How well do first-principles methods describe BaMg4Si3 (P4/mmm)?

Lattice constant c. Calculations give 8.605 Å with PBE and 8.539 Å with PBEsol. Measurements give 8.615 Å.

Volume. Calculations give 22.41 Å³/atom with PET-OMAD-S (machine-learned potential), 22.82 Å³/atom with r²SCAN, 23.05 Å³/atom with SevenNet-l3i5 (machine-learned potential), 22.75 Å³/atom with PET-MAD-S 1.6 (machine-learned potential), 22.65 Å³/atom with r2SCAN+rVV10, 22.36 Å³/atom with PBEsol and 22.97 Å³/atom with PBE. Measurements give 22.90 Å³/atom (293 K, diffraction).

Lattice constant a. Calculations give 4.577 Å with PBEsol and 4.626 Å with PBE. Experiment gives 4.612 Å.